First-principles data

DFT-r2SCAN predicts that C3 Ge1 Si10 in R3m has an atomic volume of 16.0 A^3/atom. DFT-PBEsol predicts that ordered Zr₀.₅Ti₀.₅S₁.₇₅Se₀.₂₅ in Cm has an E_f of -1.41 eV per atom. MACE-MPA-0 (machine-learned potential) gives Ag2 S2 Sn1 Te2 Zn1 in P1 a polycrystalline shear wave velocity of 1.143 km/s and a θD from the mean sound velocity of 126.3 K. DFT-HSE06 predicts that Cd1 Se4 Sn3 in R3̄m (R3m-ordered, unlike-pair fraction 12%) (remark: doubtful: it includes the strain energy of another functional's geometry) has a relative energy E_rel (reference: R3̄m ordering) of -2.106 meV atom⁻¹. PBEsol+DMFT predicts that Ag1 Al1 Cu1 Mn1 in F4̄3m has a largest persistent d-electron local moment in the paramagnet of 3.492 Bohr magnetons and a maximum instantaneous local moment of a d shell of 3.628 Bohr magnetons. DFT-HSE06 predicts that Ge2 Nb1 Si4 Ta2 in Fmm2 has an average DOS within approximately ±0.2 eV of the Fermi level of 0.245 states/eV per atom. DFT-r2SCAN predicts that Br1 Cs1 F6 in R3̄m (uniaxial [0001] strain of -1.5%) (remark: doubtful) has a directional harmonic mean hole mass ⟨1/mh*⟩⁻¹ of 5.888 m0. G0W0+BSE gives Hf1 N8 Si5 in I4̄ (+3% biaxial strain in (001), no Poisson relaxation) a n(589 nm) with excitonic effects of 2.300. evGW0@r2SCAN predicts that C₄H₁₂I₄N₂ in P1̄ has a calculated electronic band gap of 4.14 eV. DFT-r2SCAN gives Fe3 Ga4 Mn1 in P4/mmm (remark: doubtful: it includes the strain energy of another functional's geometry) an E_f of 0.11 eV per atom. DFT-r2SCAN gives hexagonal close-packed Mg (biaxially strained by +1% in the (0001) plane) a Fermi-surface average of vF of 10.39 10⁵ m/s. rVV10 predicts that C₄H₈N₂O₃ in P2₁ (under an applied pressure of 3 GPa) has a conduction-band effective mass of 3.26 m0. rVV10 predicts that C10 F8 in P2₁/c (under an applied pressure of 1 GPa) has an atomic volume of 11.3 A^3/atom. Measurements on C10 F8 (P21/c) at ambient pressure find a volume of 11.76 Å³/atom (100 K, diffraction). DFT (LDA) predicts that Al1 Ga1 S4 Zn1 in I4̄ (under an applied pressure of 0.5 GPa) has an atomic volume of 19.6 A^3/atom. OFR2 predicts that Ag1 Br5 Cl1 Cs2 Ge1 in I4mm (using the Cs₂AgPbBr₅Cl cell parameters) has an average DOS within approximately ±0.2 eV of the Fermi level of 0.170 states/eV per atom. MGGAC predicts that CsCaSbCl6 in P312 (+1% biaxial strain in the (0001) plane, other dimensions held) has a median optical transition energy of 8.842 eV. DFT-r2SCAN gives AuCu3-type PuAl₃ a magnetic moment of 0.00 Bohr magnetons per atom. MACE-MPA-0 (machine-learned potential) predicts that Pd13 Ti3 in P6̄m2 has a lowest zone-center optical phonon frequency (negative if imaginary) of 56.66 cm-1. r2SCAN+D3(BJ) gives ordered W₀.₅Mo₀.₅S₀.₅Se₁.₅ in Pm (remark: doubtful) a conduction-band effective mass of 0.65 m0. DFT-PBEsol predicts that orthorhombic MnAl₆ (uniaxial [001] strain of -2.25%) has an average DOS within approximately ±0.4 eV of the Fermi level of 0.347 states/eV per atom, a strain-induced change in total energy of 3.557 meV atom⁻¹ and a uniaxial tensile stress (negative in compression) of -3.400 GPa. M06-SX predicts that Co1 Sn1 in Pm3̄m has a calculated electronic band gap of 0.00 eV. Measurements on Co1 Sn1 (P6/mmm) find a band gap of 0 eV (metallic, no gap). DFT-HSE06 predicts that Nb1 V4 Zr1 in Cm has an average DOS within approximately ±0.4 eV of the Fermi level of 0.995 states/eV per atom. DFT-PBEsol gives Ba4 Li1 Nb2 O12 Ta1 in I4/mmm (remark: doubtful) a directional harmonic mean hole mass ⟨1/mh*⟩⁻¹ of 1.557 m0. DFT-r2SCAN gives Ge1 Pb2 Te4 in P2₁/m an atomic volume of 34.6 A^3/atom.